SrGeTeO6 (space group P312, no. 149)
functional: HSE
volume: 13 Å³ per atom
experiment: volume = 13.34 Å³/atom (diffraction)

Zn2GeSiP4 (space group I-4, no. 82)
functional: Slack's formula on r2SCAN+rVV10's elastic constants
lattice thermal conductivity at 300 K from the Slack model: 15.9 W/mK